We ran HISS on zinc-blende ZnS and found that its volume per atom is 19.6 Å^3/atom. In the lab, it shows a volume of 19.84 Å³/atom (diffraction).
When 3R delafossite YCuO2 is calculated with HSE06, the lattice parameter a is 3.522 Å, the cell parameter along the c axis is 17.12 Å, the density is 4.997 g/cc and the mean nearest-neighbour distance is 1.938 Å. In the lab, it shows a = 3.53, c = 17.13 Å (3-layer polytype, powder).
When CaCdCu4O6 (space group Pmm2) (+3% biaxial strain in the (100) plane, other dimensions held) is calculated with PET-OMAD-S (machine-learned potential), the total energy per atom referenced to zero strain is 9.354 meV atom⁻¹ and the mean in-plane stress (negative in compression) is 3.986 GPa.
We ran Stillinger-Weber (force field) on Cd3HgS3Se (space group Pm) and found that its volume per atom is 25.6 Å^3/atom.